HSE06 run on RbCO3 [#167] finished: V/N = 21 Å³/atom; vs experimental value: RbCO3 (P21/c): volume = 15.37 Å³/atom (diffraction)
LDA run on sphalerite zinc telluride finished: V/N = 27 Å³/atom; vs experimental value: volume = 28.22 Å³/atom (diffraction)
SG4 run on ZrRhNiCu [#47], +4.5% uniaxial strain along [001] finished: V/N = 14 Å³/atom
GGA-PBEsol run on SnPbMg2SeTe3 [#6] finished: V/N = 32 Å³/atom
GAM run on YScV2O8 [I-4] finished: V/N = 12 Å³/atom
r²SCAN run on InGa2P3 [I-4m2], +1.5% biaxial strain in the (001) plane finished: V/N = 22 Å³/atom
HSE06 run on Mg3Y6Cu2Ni [#65], -1% biaxial strain in the (010) plane finished: V/N = 24 Å³/atom
GGA-PBEsol run on K4ZnSb2 [#166] finished: V/N = 42 Å³/atom
GGA-PBEsol run on BeHg2Zn2S5 [#160] finished: V/N = 20 Å³/atom
r2SCAN+rVV10 run on Co3Ag2Cu3 [#156] finished: V/N = 13 Å³/atom
HSE06 run on Ruddlesden-Popper Sr3Fe2O6 [#139] (remark: not the ground state) finished: V/N = 14 Å³/atom
HISS run on CsRb3Au2HCl [#6] finished: V/N = 39 Å³/atom